DFT results

Li2WO3(TeO3) [P21/c] by BLYP → unit cell dimension a 5.497 Å, b-axis lattice constant 13.625 Å, lattice constant c 8.675 Å, lattice angle β 124.66 degrees
beta-brass (CuZn) by r²SCAN+D4 → mean atomic volume 12.3 Å^3/atom; vs experiment: volume = 12.77 Å³/atom (diffraction)
ThCr2Si2-type LaPd₂As₂ by rVV10 → mean atomic volume 20.5 Å^3/atom
cervantite (antimony tetroxide) by BEEF-vdW → E_form -1.32 eV atom⁻¹; vs experiment: formation enthalpy = -907.5 kJ/mol for Sb2O4 (cervantite, 298.15 K)
CeS [Fm-3m] by vdW-DF2 → E_form -2.22 eV atom⁻¹; vs experiment: formation enthalpy = -459.4 kJ/mol (298 K)
Sb₅O₇I [P2₁/c, no. 14] by r²SCAN+D3 → calculated minimum direct energy gap 3.02 eV; vs experiment: optical gap = 3.3 eV (2MC, single crystal, 298 K, optical absorption edge)
Cd2Re2O7 [Fd-3m] by PBEsol → calculated E_gap 0.00 eV; vs experiment: band gap = 0 eV (pyrochlore, a metal, no gap)
orthorhombic antimony selenide by r²SCAN0 → Debye characteristic temperature 151 K; vs experiment: Debye temperature = 177.1 K (calorimetric, PPMS relaxation calorimetry)
D022 VNi₃ [I4/mmm, no. 139] by PBE+D3 → mean atomic volume 10.8 Å^3/atom; vs experiment: volume = 11.14 Å³/atom (diffraction)
cubic potassium cobalt fluoride by PBE+U → static dielectric constant κ 8.8; vs experiment: static permittivity = 7.04 (capacitance at 100 kHz)
V5Si3 [I4/mcm] by MS2 → E_form -0.53 eV atom⁻¹; vs experiment: formation enthalpy = -115 kcal/mol (tetragonal, 298 K)
ZnCr2O4 [Fd-3m], on the r2SCAN+U structure by B3LYP → calculated minimum direct energy gap 4.73 eV
fluorite europium(II) fluoride by HSEsol → shear modulus of a randomly oriented polycrystal 34.5 GPa, effective isotropic Young modulus Y 90.1 GPa, Poisson's ratio (polycrystalline average) 0.307, elastic stiffness constant C11 128 GPa, elastic stiffness constant C12 52.5 GPa, elastic stiffness constant C13 52.5 GPa; vs experiment: shear modulus = 30.81 GPa (fluorite, 300 K, Hill average, ultrasonic pulse), Poisson's ratio = 0.294 (fluorite, single crystal, 300 K, Hill average of single-crystal constants, ultrasonic pulse), C11 = 121.6 GPa (fluorite, single crystal, 77 K, ultrasonic), C12 = 50.1 GPa (fluorite, single crystal, 77 K, ultrasonic)
B2 YMg by vdW-DF2 → E_form -0.11 eV atom⁻¹; vs experiment: formation enthalpy = -25.2 kJ/mol, or -0.1306 eV/atom (powder)
NaYTe₄O₁₀ [P4₂/nbc, no. 133] by HSEsol → unit cell dimension a 8.907 Å, lattice constant c 13.254 Å; vs experiment: a = 8.934, c = 13.485 Å (298 K, diffraction)
Bi₂Hg₃S₂Cl₈ [C2/m, no. 12] by optB88-vdW → E_form -0.88 eV atom⁻¹
half-Heusler LiCdP [F-43m] by LDA → unit cell dimension a 5.963 Å; vs experiment: a = 6.089 Å (powder X-ray diffraction)
LuNiSi3 [Cmmm] by BLYP → longitudinal sound velocity 5.56 km/s, shear sound velocity 3.24 km/s, Debye characteristic temperature 417 K
RbY(TeO₃)₂ [Pnma, no. 62] by HSE06 → mean atomic volume 19.0 Å^3/atom; vs experiment: volume = 17.90 Å³/atom (298 K, diffraction)
tetragonal zinc fluoride by HSEsol → bulk modulus K 120 GPa; vs experiment: bulk modulus = 109.57 GPa (rutile, 298 K, isothermal, Hill average of single-crystal constants, ultrasonic pulse)
iron aluminate [Fd3̄m, no. 227] by vdW-DF3-opt2 → Fe spin moment 3.13 Bohr magnetons
lanthanum tetraboride [P4/mbm, no. 127] by B3LYP → unit cell dimension a 7.341 Å, lattice constant c 4.212 Å; vs experiment: a = 7.325, c = 4.181 Å (UB4 type, single crystal, 293 K, X-ray diffraction)
paraelectric antimony sulfoiodide, geometry: r2SCAN-rVV10 by G0W0@r²SCAN → calculated minimum direct energy gap 2.57 eV; vs experiment: smallest direct gap = 1.88 eV (paraelectric, along c, 298 K, E parallel to c, absorption edge)
sodium telluride [Fm3̄m, no. 225] by HSE06+D3 → E_form -1.06 eV atom⁻¹; vs experiment: formation enthalpy = -349.4 kJ/mol (298 K)
Tb₃Fe₅O₁₂ garnet by PBE+D3 → unit cell dimension a 12.375 Å; vs experiment: a = 12.435 Å (diffraction)
Co₂TiSi [Fm3̄m, no. 225] by PET-OMATPES (a learned potential that was trained on r²SCAN), at its own relaxed structure and not DFT's → E_form -0.70 eV atom⁻¹; vs experiment: formation enthalpy = -245.6 kJ/mol (powder, 298 K, high-temperature direct synthesis calorimetry)
BaMgF4 [Cmc21] by r²SCAN0 → bulk modulus K 63 GPa; vs experiment: bulk modulus = 60.65 GPa (orthorhombic, 293 K, adiabatic, Hill average of single-crystal constants, ultrasonic pulse)
RbSb [P212121] by AM05 → unit cell dimension a 7.271 Å, b-axis lattice constant 7.432 Å, lattice constant c 12.907 Å; vs experiment: a = 7.197, b = 7.315, c = 12.815 Å (diffraction, on the paper's own axes)
orthorhombic yttrium orthoferrite [Pnma, no. 62], based on the r²SCAN + U crystal structure by HISS → calculated minimum direct energy gap 4.64 eV; vs experiment: band gap = 2.6 eV (n-type electrode)
CsSmCdSe₃ [Cmcm, no. 63], geometry: r2SCAN-rVV10 by HSE06 (remark: 4f levels left out) → calculated E_gap 3.02 eV; vs experiment: band gap = 2.47 eV (single crystal, (010) face)
Mg₂Cu [Fddd, no. 70] by MS2 → mean atomic volume 17.7 Å^3/atom; vs experiment: volume = 18.22 Å³/atom (diffraction)
manganese metasilicate clinopyroxene by r²SCAN+rVV10 → E_form -2.64 eV atom⁻¹; vs experiment: MnSiO3 (P-1): formation enthalpy = -301.3 kcal/mol (291 K, crystalline)